Calculated properties

According to GGA-PBEsol, SrPb4Se5 [Immm] has a hole mass (harmonic mean over directions) of 0.177 m_e, a shear modulus (Hill average) of 28.20 GPa, a Young's modulus (Hill average) of 71.64 GPa, a Poisson's ratio (Hill average) of 0.270 and a longitudinal speed of sound in a polycrystal of 3.439 km/s.

According to HSE, Ni3Ga [I4/mmm] has a density of states within about 0.2 eV of the Fermi level of 0.521 states/eV per atom and a mean Fermi velocity of 4.195 10⁵ m/s.

At the OFR2 level, BeIn<sub>2</sub>SiN<sub>4</sub> [I-42m] shows a mean electron mass of 0.19 electron masses.

At the GGA-PBEsol level, Na<sub>2</sub>H<sub>2</sub>ClF<sub>3</sub> [Pm] shows a shear modulus (Hill average) of 7.31 GPa, a Young's modulus (Hill average) of 18.76 GPa, a highest zone-centre vibration of the computed cell of 2054 cm⁻¹, an energy of mixing from NaHF2 and NaHCl2 in the Pnnm structure of 27.48 meV/atom, a Poisson's ratio (Hill average) of 0.283 and a longitudinal speed of sound in a polycrystal of 3.464 km/s.

At the r²SCAN level, Ni<sub>2</sub>Sn<sub>3</sub> [P-3m1] shows a density of states within about 0.2 eV of the Fermi level of 0.512 states/eV per atom, a Drude plasma energy (mean over directions) of 6.699 eV, a Drude plasma energy (in the basal plane) of 6.668 eV, a Drude plasma energy (along c) of 6.761 eV, a resistivity times mean free path, ρλ (mean over directions) of 9.229 10⁻¹⁶ Ω m² and a resistivity times mean free path, ρλ (in the basal plane) of 9.552 10⁻¹⁶ Ω m².

According to r²SCAN, hexagonal Nb₄InSiC₂ [P6̄m2, #187] has an energy of formation of -0.59 eV per atom.

According to HSE, FePb [Cmmm] has a volume of 21.6 Å³ per atom.

At the evGW0@r²SCAN level, wolframite-type ScNbO4 [P2/c] shows a theoretical band gap of 5.59 eV. Measurements on it find a band gap of 4.8 eV (monoclinic wolframite-type, powder, UV-vis diffuse reflectance).